DFT results

LiUN2 (space group I41/amd) by DFT-PBE => formation energy -1.2 eV/atom
RhVO4 (space group #8) by DFT-r2SCAN => density 5.94 g/cm³, energy above competing phases 23 meV/atom, cohesive energy 5.41 eV/atom
PdClF (space group #4) by r²SCAN+rVV10 => net magnetic moment 0.0 μB/atom
BaPd2Pb (space group #166) by the learned potential PET-MAD, at its own relaxed structure and not DFT's => volume by a learned potential 23.88 Å³ per atom, formation energy by a learned potential -0.554 eV per atom, energy above rivals by a learned potential 38 meV per atom
KIO3 (space group #161) by DFT-r2SCAN => net magnetic moment 0.0 μB/atom
Na11Ni5O16 (space group Cm) by r²SCAN+U => density 4.10 g/cm³, energy above competing phases 87 meV/atom
BeSiSe3 (space group #136) by DFT-HSE06 => calculated least direct gap 2.87 eV
NiIr2 (space group #123) by DFT-r2SCAN => net magnetic moment 0.0 μB/atom
Li6NBr3 (space group #225) by r²SCAN+rVV10 => formation energy -1.2 eV/atom
K2Cu2ThS4 (space group C2/m), element: K by PET-MAD, harmonic, on a structure that the potential relaxed and DFT didn't => lowest optical phonon at Γ (negative if imaginary) by a learned potential 69 cm⁻¹, highest phonon at Γ without the LO shift by a learned potential 314 cm⁻¹, lowest phonon among the waves that double the cell (negative if imaginary) by a learned potential 19 cm⁻¹, most imaginary phonon (negative, or 0 if there is none) by a learned potential 0 cm⁻¹, top of the phonon spectrum by a learned potential 318 cm⁻¹, mean phonon frequency by a learned potential 156 cm⁻¹
CsCoO2 (space group I-42d) by DFT-r2SCAN => largest atomic moment 2.52 μB, magnetisation 0.00 T; vs observed: CsCoO2 (Cmce): ordered moment = 2.628 μB (for Co, 300 K, neutron powder diffraction)
Ba3La2Fe3O12 (space group #1) by r²SCAN+U => volume 14 Å³/atom
LiTiMnH6 (space group #186), nonmagnetic calculation by DFT-r2SCAN => density 3.40 g/cm³, cohesive energy 2.88 eV/atom
Rb2Zn2W3O12 (space group #146) by DD-r²SCANH with spin-orbit coupling => calculated band gap 7.6 eV
Cs6FeCrS6 (space group Cm) by DFT-r2SCAN => density 3.72 g/cm³, energy above competing phases -14 meV/atom, cohesive energy 3.37 eV/atom
alpha-Th by DFT-r2SCAN => density 12.04 g/cm³, cohesive energy 5.94 eV/atom, states at Fermi level 1.16 per eV per atom; vs observed: density = 11.71 g/cm³ (293 K), cohesive energy = 598 kJ/mol (atomisation enthalpy)
FeSbO4 (space group #13) by r²SCAN+U => largest atomic moment 4.02 μB, magnetisation 0.00 T, lead of parallel spins over the best other order -22.6 meV per magnetic atom
TlTmTe2 (space group #194) by r²SCAN+rVV10 => density 7.74 g/cm³; vs observed: TlTmTe2 (α-NaFeO2 type, R-3m): density = 7.58 g/cm³ (X-ray density)
Pt3Ge (space group #140) by DFT-r2SCAN => net magnetic moment 0.0 μB/atom
K2ScCrF6 (space group #225) by r²SCAN+U => formation energy -3.2 eV/atom
LiB3O5 (space group P1) by DFT-HSE06 => formation energy -2.4 eV/atom; vs observed: Li2B6O10 (Pna21): formation enthalpy = -1113.7 kcal/mol (polycrystal, 298 K, solution calorimetry)
Zr2OSe3 (space group #166) by DFT-HSE06 => calculated least direct gap 1.62 eV
CsRbKAs7 (space group P1) by DFT-HSE06 => calculated least direct gap 2.35 eV
Ag4Ta3SbO12 (space group #148) by DFT-r2SCAN => calculated least direct gap 2.34 eV
Ba2Pd3O4Cl2 (space group #139) by DFT-HSE06 => calculated least direct gap 0.30 eV, density 5.24 g/cm³
CsReF8 (space group #129) by DFT-HSE06 => calculated least direct gap 3.71 eV
Al2SiCN2 (space group #186) by DFT-r2SCAN => net magnetic moment 0.0 μB/atom
Na2AgCu3O6 (space group #12) by r²SCAN+rVV10 => volume 11 Å³/atom
P2H4 (space group #14) by r²SCAN+D4 => lattice energy 42.8 kJ/mol
LaF3 (space group #62) by DFT-HSE06 => calculated band gap 9.7 eV; vs observed: LaF3 (P-3c1): band gap = 10.0 eV (approximate value)
CaGeSe2 (space group #6) by AFQMC on cohesion (against r²SCAN+rVV10) => correction by AFQMC to the cohesive energy -0.23 eV per atom
Rb2LiMoCl6 (space group #166) by r²SCAN+U+rVV10 => density 3.20 g/cm³, energy above competing phases -23 meV/atom